monoclinic Fe2Co2Ni5Au3 [Cm]
functional: PET-OMat-S (machine-learned potential)
mean atomic volume: 13 A^3/atom

hexagonal V2CrB6 [P6/mmm]
functional: MACE-MPA-0 (machine-learned potential)
mean atomic volume: 8 A^3/atom

trigonal SnP (tin monophosphide) [P-3m1]
functional: rev-vdW-DF2
mean atomic volume: 25 A^3/atom

tetragonal Mg4CuGa [I422]
functional: DFT-PBEsol
mean atomic volume: 19 A^3/atom

triclinic BaSc2Se4O12 [P-1]
functional: DFT-PBEsol
mean atomic volume: 16 A^3/atom

3R delafossite YCuO2
functional: PET-OMAD-S+D3(BJ) (machine-learned potential)
mean atomic volume: 15 A^3/atom

monoclinic ZrSe3 (zirconium triselenide) [P21/m]
functional: GFN1-xTB (tight binding)
remark: doubtful: it relaxed to a cell whose proportions differ from the given one's by over 8%
mean atomic volume: 22 A^3/atom
expt.: volume 23.74 Å³/atom (diffraction)

hexagonal VNi3Si2 [P-6m2]
functional: DFT-r2SCAN
mean atomic volume: 11 A^3/atom

Cd5ZnSSe5 [P3m1], -1% biaxial strain in the (0001) plane
functional: Stillinger-Weber (force field)
mean atomic volume: 26 A^3/atom

Cu2CdHfSe4 [I-42m], +1% uniaxial strain along [001]
functional: DFT-r2SCAN
mean atomic volume: 24 A^3/atom

triclinic C9H6FNO3Se [P-1]
functional: PBEsol+D3
mean atomic volume: 10 A^3/atom

trigonal Sb2Ga2SSe5 [P-3m1], -0.5% uniaxial strain along [11-20]
functional: rev-vdW-DF2
mean atomic volume: 24 A^3/atom

hexagonal ZrS2 (zirconium(IV) sulfide) [P63mc], -1% biaxial strain in the (0001) plane
functional: SCAN+rVV10
mean atomic volume: 23 A^3/atom

Cu3Au-type PdCu3, -2% uniaxial strain along [111]
functional: DFT-r2SCAN
mean atomic volume: 12 A^3/atom
expt.: unstrained PdCu3 (Pm-3m): volume 12.56 Å³/atom (diffraction)

beta-quartz-type aluminium phosphate
functional: DFT-r2SCAN
mean atomic volume: 14 A^3/atom
expt.: AlPO4 (P3121): volume 12.86 Å³/atom (diffraction)

tetragonal Ba4PTe2Br [I4/mmm]
functional: DFT-HSE06
mean atomic volume: 41 A^3/atom